DFT results

formula; space group; measured; theory; result
Mg4ThS6; Cmcm; -; DFT-HSE06; theoretical Eg (direct) 2.77 eV
LaBi2Te4I; R3m; -; DFT-HSE06; theoretical Eg (direct) 1.37 eV
BeB2S4; I-42m; -; DFT-r2SCAN; theoretical Eg (direct) 2.01 eV
β-tellurium dioxide; -; optical gap = 3.7 eV (optical absorption), density = 5.9 g/cm³ (tellurite); HSE06+D3; "theoretical Eg (direct) 3.34 eV; mass per unit volume 5.89 g/cm³; E_hull (compound itself excluded from the hull) -62 meV atom⁻¹"